DFT results

Within HSE06, NaAgLuF5 in Pmc21 is found to have a calculated least direct gap of 5.09 eV.
Within G₀W₀@r2SCAN, wurtzite indium(III) phosphide in P63mc is found to have a least direct gap by G0W0 from r2SCAN of 1.46 eV and an excess of the least direct gap over the band gap by G0W0 from r2SCAN of 0.00 eV. Experiment gives InP (P63mc) a band gap of 1.42 eV (nanostructure, 300 K, photoluminescence).
TiFe in P63/mmc was studied in r2SCAN, where its formation energy equals -0.14 eV per atom. As measured, TiFe (Pm-3m) has a formation enthalpy of -45 kJ/mol (at 298 K, by solution calorimetry).
NaFe3O5 in P21 was studied in PBE, where its density equals 3.42 g/cm³ and its cohesive energy equals 4.88 eV/atom.